DFT results

| formula | symmetry | case | functional | result | experiment |
|---|---|---|---|---|---|
| N₄WZn₃ | P-43m | - | HSE06 hybrid DFT | calculated direct gap E_g^dir 3.60 eV; calculated band gap with SOC 3.13 eV | N4WZn3 (Pmn21): band gap 4.0 eV (powder, diffuse reflectance) |
| rhombohedral Lu₆MoO₁₂ | R-3 | - | r2SCAN meta-GGA | r2SCAN full-QHA average linear CTE at 300 K 8.9 ppm/°C; absolute ratio of negative- to positive-Grüneisen mode contributions to thermal expansion at 300 K, calculated with r²SCAN 0.00 % | - |
| HfOTi | Cmmm | - | r2SCAN meta-GGA | ΔH_f -1.85 eV atom⁻¹ | - |
| AlAsSe₃ | Cmc2₁ | - | optB88-vdW | magnetic moment 0.00 μB/atom | - |
| Pt₂TaZn₂Zr | Pmmn | - | r2SCAN meta-GGA | ΔH_f -0.69 eV atom⁻¹ | - |
| MgTiMoO6 | P3 | - | r2SCANh | calculated energy band gap 4.15 eV | - |
| AuPRa₂ | Fm-3m | - | r2SCAN meta-GGA | V/N 33.1 Å3/atom | - |
| HgI₄Zn | I4₁cd | (112) facet | r2SCAN meta-GGA | surface energy γ 0.10 J/m^2 | - |
| BiNbO4 | C2/c | - | HSE06 hybrid DFT | ΔH_f -2.12 eV atom⁻¹ | - |
| CdSb₃Zn₂ | P2₁/c | temperature: 600, bands: hse06, carriers: holes, doping: 19 | r2SCAN's bands fitted to HSE06's (with spin-orbit coupling) | bandgap of the input band structure (HSE06 with SOC) 0.68 eV | - |
| CoSbTe | P2₁/c | - | r2SCAN meta-GGA | bulk modulus K 99 GPa | - |
| Ga4SiS4 | I-4 | wavelength: 248 | HSE06 hybrid DFT | n(248 nm, HSE06) 2.95; Δn at 248 nm (HSE06 bands) 0.101 | - |